Computed values

Formula	Symmetry	System	Theory	Remark	Result	measured
ordered Mg0.75Zn0.25O	Cmmm, orthorhombic	(001) in-plane biaxial strain of +1.2%	PBEsol	-	volume 10 Å³/atom	-
lanthanum iridium silicide LaIr3Si2	P6/mmm, hexagonal	-	PBE	-	lattice constant a 5.657 Å; lattice constant c 3.690 Å; density 12.53 g/cm³; mean distance to the nearest neighbour 2.598 Å; shortest distance from La to its first shell of neighbours 3.266 Å; longest distance from La to its first shell of neighbours 3.690 Å	-
rhodochrosite (manganese carbonate)	R-3c, rhombohedral	in the ferromagnetic phase	PBE	-	formation energy -1.4 eV/atom	MnCO3 (R-3c): formation enthalpy = -895 kJ/mol (298 K)
TaNb2WC2	P3m1	-3% biaxial strain in the (0001) plane, other dimensions held	PBE	-	density of states within about 0.4 eV of the Fermi level 0.381 states/eV per atom; energy relative to the unstrained cell 49.98 meV/atom; mean in-plane stress, positive in tension -20.68 GPa	-
ordered Ba0.5Sr0.5TiO3	Pm, monoclinic	under 6 GPa	PET-OMAD-S (machine-learned potential)	doubtful	volume 12 Å³/atom	-
WZ aluminum arsenide	-	-	PET-MAD-S 1.6 (machine-learned potential)	-	volume 23 Å³/atom	AlAs (F-43m): volume = 22.67 Å³/atom (diffraction)
tin cadmium oxide SnCdO2	P4mm, tetragonal	in the SnZnO2 lattice	optB88-vdW	-	calculated smallest direct gap 1.005 eV	-
InBSb2	P3m1, trigonal	-	PET-OMat-S (machine-learned potential)	-	elastic constant C44 17.28 GPa; Poisson's ratio (Hill average) 0.348; Vickers hardness (empirical estimate) 2.323 GPa; longitudinal speed of sound in a polycrystal 3.339 km/s; transverse speed of sound in a polycrystal 1.612 km/s; elastic Debye temperature 182.3 K	-
Cs2AgGaCl6	P-3m1	+1.6% uniaxial strain along [0001]	SevenNet-l3i5+D3(BJ) (machine-learned potential)	-	energy relative to the unstrained cell 0.784 meV/atom; uniaxial stress, positive in tension 0.538 GPa	-
InGaAsBi	Pmm2	-2.4% biaxial strain in the (100) plane	PBE	-	longest distance from As to its first shell of neighbours 2.671 Å; strain normal to the (100) plane 1.996 %	-
NbW3Se8	Imm2	+4.5% shear strain between [001] and [010]	PBE+D3(BJ)	-	energy relative to the unstrained cell 2.481 meV/atom; shear stress 0.787 GPa	-
PdTa2S2Se4	C2/m, monoclinic	(010) in-plane biaxial strain of -1%	PBE+D3(BJ)	-	volume 20 Å³/atom	-
ordered PbHf0.5Ti0.5O3	P4mm, tetragonal	-	r2SCAN	doubtful	electron effective mass 1.06 m_e	-
samarium manganese cobalt silicide Sm2Mn2CoSi5	Ibam, orthorhombic	-	PBE	-	formation energy -0.6 eV/atom	-
Ru-Ir-Cu-Al compound Ru4IrCu3Al6	Amm2, orthorhombic	(001) in-plane biaxial strain of +0.5%	PBEsol	-	volume 13 Å³/atom	-
potassium lanthanum ruthenium oxide KLaRuO4	I4mm, tetragonal	(001) in-plane biaxial strain of +3%	SevenNet-0 (machine-learned potential)	-	volume 15 Å³/atom	-
niobium titanium silicide NbTi2Si6	C222, orthorhombic	-	rev-vdW-DF2	-	calculated band gap 0.0 eV	-
alpha-tin	Fd-3m, cubic	-	PBEsol	-	mean distance to the nearest neighbour 2.830 Å; lattice constant a 6.537 Å; mean distance from the Sn site to its 4 nearest neighbours 2.830 Å	a = 6.489 Å (diamond structure)
ordered Zn2Ge0.5Si0.5O4	I-4, tetragonal	-	PBE	-	volume 12 Å³/atom	-
Ti2PN	P4/mmm, tetragonal	under 3 GPa	SCAN	-	calculated band gap 0.0 eV	-
Mg2SSe	P3m1	-	PBE+D3(BJ)	-	volume 24 Å³/atom	-
KYS2	R-3m	+1% uniaxial strain along [11-20]	PBEsol	-	hole mass (harmonic mean over directions) 0.541 m_e; energy relative to the unstrained cell 0.579 meV/atom; uniaxial stress, positive in tension 0.783 GPa	-
MgScSe2I	I-4m2, tetragonal	under 3 GPa	r2SCAN	-	change in volume -6.107 %	-
GeSi2N4	Pm, monoclinic	(010) in-plane biaxial strain of -0.75%	PBE	-	hole mass (harmonic mean over directions) 1.155 m_e; mean in-plane stress, positive in tension -3.670 GPa	-
Ba2OI2	Ibam	-2.25% biaxial strain in the (001) plane	PET-MAD-S 1.6 (machine-learned potential)	-	volume 35 Å³/atom	-
ZrSnS4	P2/m	at 1.5 GPa	PET-MAD-S 1.6+D3(BJ) (machine-learned potential)	without LO-TO splitting	highest zone-center phonon 348 cm-1	-
TaS2	-	sheet, +4% biaxial strain in its plane	PBE	-	work function 6.0 eV	-
In2ZrN2S2	P-6m2	-	PET-OMAD-S (machine-learned potential)	-	formation energy -0.5 eV/atom	-
In4NAs3	Pmm2, orthorhombic	(010) in-plane biaxial strain of +2%	TPSS	doubtful: the average over energy may be far from the value at the Fermi level itself, and can even change the other way	density of states within about 0.2 eV of the Fermi level 0.047 states/eV per atom	-
cubic perovskite magnesium metastannate	-	under 10 GPa	HSE06@PBE	-	calculated smallest direct gap 4.091 eV	-
ordered Cd0.5Zn0.5Se0.5Te0.5	P3m1, trigonal	(10-10) in-plane biaxial strain of +1.5%	Stillinger-Weber (force field)	-	energy relative to the unstrained cell 3.897 meV/atom; mean in-plane stress, positive in tension 1.467 GPa	-
MgZnSnSiO6	R3	-	PBE	-	volume 10 Å³/atom	-